Calculated properties

compound & space group & case & functional & volume [Å³ per atom] & measured \\
\hline
CuAu-ordered In$_{0.5}$Ga$_{0.5}$Sb & - & uniaxial [100] strain of +2.4% & PBE & 34.1 & - \\
orthorhombic LaMnO$_3$ & - & - & PBE+U & 12.8 & volume 12.24 Å³/atom (298 K, diffraction) \\
ordered Sc$_{0.75}$In$_{0.25}$N & No. 47 & - & PBEsol & 11.5 & - \\
ordered Sn$_{0.5}$Ge$_{0.5}$O & No. 107 & - & vdW-DF-C09 & 15.9 & - \\
CdI2-type SnSe$_2$ & - & - & PET-OMat-S+D3(BJ) (machine-learned potential) & 25.7 & volume 25.73 Å³/atom (diffraction) \\
TiTaC$_2$ & No. 12 & uniaxial [001] strain of +2.25% & PET-OMAD-S (machine-learned potential) & 10.5 & - \\
BiSbO$_4$ & No. 88 & P = 7.5 GPa & PBE & 13.3 & BiSbO4 (C2/c) at ambient pressure: volume 12.86 Å³/atom (293 K, diffraction) \\
B2 MgSc & Pm-3m & - & PBEsol & 22.6 & - \\